DFT results

Task: estimate the MEAM (force field) result for monoclinic Pd<sub>3</sub>Ni<sub>5</sub> (Pm, monoclinic) ((001) biaxial strain, ε = +1.2%).
Answer: cell volume per atom 13 Å^3/atom

Q: What does DFT-LDA give for Cu2InGaO4 (P-3m1)?
A: The cell volume per atom is 12 Å^3/atom.

Q: What does TPSS give for WMoO6 (Fm-3m) (+1% uniaxial strain along [111])?
A: The cell volume per atom is 14 Å^3/atom.

Q: What does PET-MAD-S 1.6 (machine-learned potential) give for cubic Li<sub>2</sub>AgSb (Fm-3m, cubic)?
A: The cell volume per atom is 18 Å^3/atom.
In the lab, Li2AgSb (F-43m) shows a volume of 17.83 Å³/atom (diffraction).

Task: estimate the PET-OMat-S+D3(BJ) (machine-learned potential) result for cubic Ba<sub>2</sub>BiSbO<sub>6</sub> (Fm-3m, cubic).
Answer: cell volume per atom 16 Å^3/atom
As measured, it has a volume of 15.79 Å³/atom (diffraction).

Q: What does LAK give for tetragonal TaNbRu<sub>2</sub> (P4/mmm, tetragonal) ((001) biaxial strain, ε = -3.6%)?
A: The cell volume per atom is 16 Å^3/atom.

Task: estimate the GFN1-xTB (tight binding) result for InGaAs2 (P3m1) (+3% biaxial strain in the (11-20) plane).
Answer: cell volume per atom 26 Å^3/atom

Task: estimate the DFT-LDA result for tetragonal HfVO<sub>4</sub> (I-4m2, tetragonal) (initial structure: I-4m2).
Answer: cell volume per atom 12 Å^3/atom

Task: estimate the DFT (r2SCAN) result for monoclinic Co<sub>2</sub>PtNiSi<sub>4</sub> (Pm, monoclinic) ([010] axis strained uniaxially by +2.4%).
Answer: cell volume per atom 13 Å^3/atom

Q: What does DFT (PBE) give for cubic KZnF<sub>3</sub> ([001] axis strained uniaxially by -0.75%)?
A: The cell volume per atom is 14 Å^3/atom.
Experimentally, unstrained KZnF3 (Pm-3m) has a volume of 13.29 Å³/atom (diffraction).

Q: What does DFT (PBE) give for orthorhombic BaPbSn<sub>2</sub>O<sub>6</sub> (Amm2, orthorhombic)?
A: The cell volume per atom is 14 Å^3/atom.

Q: What does DFT (PBE) give for Ni5AuSn2 (Amm2)?
A: The cell volume per atom is 14 Å^3/atom.

Q: What does DFT (PBE) give for orthorhombic BaPbZr<sub>2</sub>O<sub>6</sub> (Pmm2, orthorhombic)?
A: The cell volume per atom is 15 Å^3/atom.

Task: estimate the DFT-LDA result for nevskite (BiSe) ((0001) biaxial strain, ε = -2.4%).
Answer: cell volume per atom 28 Å^3/atom
Measurements on unstrained BiSe (Fm-3m) find a volume of 26.87 Å³/atom (diffraction).

Q: What does DFT (r2SCAN) give for trigonal CdCuSSe (P3m1, trigonal) (at a pressure of 4 GPa)?
A: The cell volume per atom is 21 Å^3/atom.

Q: What does PBE+U give for BaScV2O6 (P-1)?
A: The cell volume per atom is 12 Å^3/atom.

Q: What does GFN1-xTB (tight binding) give for In3GaN4 (P3m1) (+2.4% biaxial strain in the (10-10) plane)?
A: The cell volume per atom is 17 Å^3/atom.

Task: estimate the DFT (PBEsol) result for monoclinic KLiNb<sub>2</sub>O<sub>6</sub> (C2, monoclinic) ((001) biaxial strain, ε = +2.4%).
Answer: cell volume per atom 14 Å^3/atom

Q: What does DFT (PBEsol) give for orthorhombic Ti<sub>4</sub>SiGe<sub>3</sub> (Pmm2, orthorhombic)?
A: The cell volume per atom is 17 Å^3/atom.

Task: estimate the PET-OMAD-S (machine-learned potential) result for AgInCr2O8 (I-4) (-0.8% biaxial strain in the (001) plane).
Answer: cell volume per atom 11 Å^3/atom

Task: estimate the PBEsol+D3(BJ) result for orthorhombic CaCdS<sub>2</sub>O<sub>8</sub> (Amm2, orthorhombic).
Answer: cell volume per atom 12 Å^3/atom

Task: estimate the DFT (PBE) result for tetragonal PbCaW<sub>2</sub>S<sub>6</sub> (P4/mmm, tetragonal).
Answer: cell volume per atom 22 Å^3/atom

Q: What does DFT (PBEsol) give for monoclinic CuSbSe<sub>2</sub>O<sub>8</sub> (Pm, monoclinic)?
A: The cell volume per atom is 14 Å^3/atom.

Task: estimate the DFT (r2SCAN) result for ZrTi3Si2Ge2 (Pm) (-0.8% biaxial strain in the (010) plane).
Answer: cell volume per atom 16 Å^3/atom

Q: What does PBE+U give for monoclinic Au<sub>2</sub>Hf<sub>2</sub>MnF<sub>14</sub> (C2/m, monoclinic)?
A: The cell volume per atom is 16 Å^3/atom.

Task: estimate the PET-OMAD-S+D3(BJ) (machine-learned potential) result for trigonal InGa<sub>3</sub>TeSe<sub>3</sub> (P3m1, trigonal) ((0001) biaxial strain, ε = +1.5%).
Answer: cell volume per atom 26 Å^3/atom

Q: What does SevenNet-l3i5 (machine-learned potential) give for rhombohedral PbTiO<sub>3</sub> (R3m, rhombohedral)?
A: The cell volume per atom is 13 Å^3/atom.
As measured, PbTiO3 (P4mm) has a volume of 12.67 Å³/atom (158 K, diffraction).

Task: estimate the DFT (PBEsol) result for L10 FePd (alternating spin-up and spin-down (110) planes).
Answer: cell volume per atom 13 Å^3/atom

Task: estimate the PET-MAD-S 1.6+D3(BJ) (machine-learned potential) result for monoclinic Se<sub>3</sub>Cl<sub>2</sub> (P2<sub>1</sub>/c, monoclinic) ([100] axis strained uniaxially by -2.4%).
Answer: cell volume per atom 26 Å^3/atom

Q: What does PBE+D3(BJ) give for rhombohedral AlB<sub>5</sub>N<sub>6</sub> (R32, rhombohedral)?
A: The cell volume per atom is 10 Å^3/atom.

Q: What does MACE-MPA-0 (machine-learned potential) give for tetragonal In<sub>2</sub>AlN<sub>3</sub> (I-4m2, tetragonal)?
A: The cell volume per atom is 14 Å^3/atom.

Q: What does SevenNet-0 (machine-learned potential) give for rutile VO<sub>2</sub> (P4<sub>2</sub>/mnm, tetragonal) ([001] axis strained uniaxially by -1.2%)?
A: The cell volume per atom is 10 Å^3/atom.
Experiment gives unstrained VO2 (P42/mnm) a volume of 9.77 Å³/atom (diffraction).